NiV2O6 (P-1): theory against experiment

Volume. Calculations give 11.44 Å³/atom with PBE+U, 10.49 Å³/atom with GGA-PBEsol, 11.44 Å³/atom with PET-OMat-S (machine-learned potential), 10.87 Å³/atom with r²SCAN+U, 10.7 Å³/atom with r²SCAN+U+rVV10, 10.56 Å³/atom with r²SCAN+rVV10, 10.71 Å³/atom with r2SCAN meta-GGA and 10.97 Å³/atom with HSE06 hybrid DFT. Experiment gives 10.88 Å³/atom (diffraction).

Curie-Weiss temperature. Calculations give 11 K with r²SCAN+U. Measurements give 6.8 K (for Ni, from a Curie–Weiss fit, on a polycrystal).